Computed values

germanium(II) selenide, nanosheet, biaxial in-plane strain ε = -1.5%; PET-OMAD-S (machine-learned potential) (remark: without LO-TO splitting); highest-frequency Γ mode without LO–TO splitting: 222 cm-1
monoclinic Hf2In2O7 [C2/m]; DFT-LDA; formation energy: -2.8 eV/atom
zinc-blende GaP [F-43m], -2% biaxial strain in the (001) plane; PBEsol+D3(BJ); wavenumber of the lowest-lying optical phonon at the Brillouin zone centre (negative if imaginary): 384.2 cm-1
rhombohedral silver chromium diselenide [R3m], (0001) in-plane biaxial strain of +1%; DFT-LDA; V/N: 20 Å³/atom; vs observed: unstrained AgCrSe2 (R3m): volume 20.74 Å³/atom (300 K, diffraction)
low quartz (silicon(IV) oxide); HSE03; calculated minimum direct energy gap: 7.740 eV; vs observed: SiO2 (P42/mnm): optical gap 8.75 eV (single crystal, 290 K, optical absorption threshold)
orthorhombic NbO10Ta2V [Amm2]; GGA-PBE; a: 7.074 Å; cell length b: 7.107 Å; c lattice constant: 9.323 Å; volumetric mass density: 4.718 g/cm^3; average nearest-neighbor distance: 1.818 Å
orthorhombic GePbS2 [Pmc21], -1.5% uniaxial strain parallel to [100]; optB88-vdW; V/N: 25 Å³/atom
trigonal CMoNNb [P3m1]; r²SCAN; density of states within about 0.2 eV of the Fermi energy: 0.299 states/eV per atom; mean carrier speed at the Fermi energy: 3.388 10⁵ m/s